Computed values

DFT-PBEsol gives the (010) surface of Sc2CoSiGe in C2/m (5.9 Å film) a specific surface energy of 2.14 J m⁻². DFT-r2SCAN predicts that La₂PtSe(11-20) surface in R-3m, no. 166 (t_film = 12.4 Å) has an electronic DOS in a window of about ±0.2 eV centered on the Fermi energy of 0.556 states/eV per atom. DFT-HSE06 gives BaIr₄Si₄(001) surface in I4/m, no. 87 (t_film = 6.1 Å) (remark: doubtful: it includes the strain energy of another functional's geometry) a specific surface energy of 1.68 J m⁻². vdW-DF-cx predicts that Sb substituting for Cu in SrCu3O4 in Pm-3n (1 in 12) has an electronic DOS in a window of about ±0.4 eV centered on the Fermi energy of 0.416 states/eV per atom. DFT-PBEsol predicts that SrMoF₆ in R-3, no. 148 has an incompressibility of 42 GPa. DFT-PBEsol gives Au₅Zn₄Al(110) surface in P4/mmm, no. 123 (t_film = 6.7 Å) (remark: doubtful) an electronic DOS in a window of about ±0.2 eV centered on the Fermi energy of 0.309 states/eV per atom. DFT-HSE06 gives ordered W₀.₈Mo₀.₂(100) surface in I4/m, no. 87 (t_film = 3.5 Å) (remark: doubtful: it includes the strain energy of another functional's geometry) a specific surface energy of 3.77 J m⁻². PBE0 gives ordered Zr₀.₅Ti₀.₅NiGe in P-4m2, no. 115 an incompressibility of 158 GPa. DFT-HSE06 predicts that MgSc₂Mn in P4/mmm, no. 123 has a net magnetic moment μ of 0.86 Bohr magnetons per atom. DFT-HSE06 gives hcp Co in P63/mmc an electronic DOS in a window of about ±0.4 eV centered on the Fermi energy of 0.538 states/eV per atom, a DOS spin polarization near E_F of -64.51 % and a largest local spin magnetic moment μ_spin of 1.974 Bohr magnetons. In experiments on it, the ordered moment is 1.71 μB (powder, for Co). DFT-PBEsol predicts that an O atom occupying a S lattice site (site 2 of 2) in Y₄GaAsS₂ in P2/m, no. 10 (sublattice concentration 1/8) has an electronic DOS in a window of about ±0.4 eV centered on the Fermi energy of 0.373 states/eV per atom. DFT-HSE06 gives ordered Sn₀.₀₆₂₅Ge₀.₈₇₅Si₀.₀₆₂₅ in R3m, no. 160 a theoretical widest gap in the density of states around E_F of 0.251 eV and a theoretical E_gap (HOMO-LUMO) of 0.251 eV.